Calculated properties

[SCAN] CsCl-type PdCu: formation energy = -0.13 eV per atom; vs measured: formation enthalpy = -0.131 eV/atom
[BEEF-vdW] TaCo (space group #62): formation energy = -0.20 eV per atom
[LDA] Ba2AuO2Br (space group #166) (remark: doubtful: it includes the strain energy of another functional's geometry): formation energy = -2.25 eV per atom
[r²SCAN] Ba6Pd5O15 (space group #155): formation energy = -1.73 eV per atom
[PET-MAD-S 1.6 (machine-learned potential)] Ca2Au2Cd3 (space group #12): formation energy = -0.56 eV per atom
[r²SCAN] PtNi2Ga (space group I-4m2): formation energy = -0.36 eV per atom
[r²SCAN] Zr4Ru (space group #166): formation energy = -0.27 eV per atom
[WC] Ag4Pt4Bi (space group #139) (remark: doubtful: it includes the strain energy of another functional's geometry): formation energy = 0.06 eV per atom
[r²SCAN] Y2Si2S7 (space group #12): formation energy = -1.37 eV per atom
[LDA] WMo2S2Te4 (space group P3m1) (remark: doubtful: it includes the strain energy of another functional's geometry): formation energy = -0.47 eV per atom
[r²SCAN] ScMnH5 (space group #15) (remark: doubtful): formation energy = -0.15 eV per atom
[BEEF-vdW] Ni2Ag2In5Bi (space group #156) (remark: doubtful: it includes the strain energy of another functional's geometry): formation energy = 0.06 eV per atom
[AM05] Fe3Pd8 (space group #12) (remark: doubtful: it includes the strain energy of another functional's geometry): formation energy = -0.07 eV per atom
[r²SCAN] Co2Ni2Cu3 (space group #44): formation energy = 0.11 eV per atom
[HSE06] ZrTaGaC (space group P3m1): formation energy = -0.78 eV per atom
[PET-MAD-S 1.6 (machine-learned potential)] GeTl2S4 (space group C2/m): formation energy = -0.16 eV per atom